Computed values

Compound & Symmetry & experimental value & Method & Average volume per atom [Å3/atom] \\
\hline
Hg3Se2Cl2 & I213 & volume = 26.56 Å³/atom (diffraction) & r²SCAN & 27.7 \\
Ca3SiO & R-3m & Ca3SiO (Pnma): volume = 20.98 Å³/atom (diffraction) & HSE06 & 21.1 \\
Ni4UO5 & I4/m & - & r²SCAN+U & 10.9 \\
TaRu2Zn & Fm-3m & - & r²SCAN & 14.5 \\
Ba2AcNb7O17 & P2/m & - & r²SCAN & 13.7 \\
Au2Sb4Te3 & P-3m1 & - & PBEsol & 26.4 \\
rubidium dititanate (Rb2Ti2O5) & C2/m & - & r²SCAN & 16.6 \\
SrGaGeH & P3m1 & - & r²SCAN & 19.2 \\
Si7PH7 & Pm & - & r²SCAN+rVV10 & 16.4 \\
KCuHfS3 & Cmcm & - & r²SCAN+rVV10 & 20.8 \\
ThBrCl & P3m1 & - & r²SCAN+rVV10 & 27.6 \\
Li3CuS2 & P-4m2 & - & HSE06 & 14.8 \\
SrZrP2 & R-3m & - & r²SCAN+rVV10 & 22.9 \\
α-LiAlSi2O6 & - & volume = 9.73 Å³/atom (293 K, diffraction) & r²SCAN & 9.7 \\
dysprosium borate (DyBO3) & R-3c & - & r²SCAN & 11.8 \\
Ac2O2Te & I4/mmm & - & r²SCAN & 24.7 \\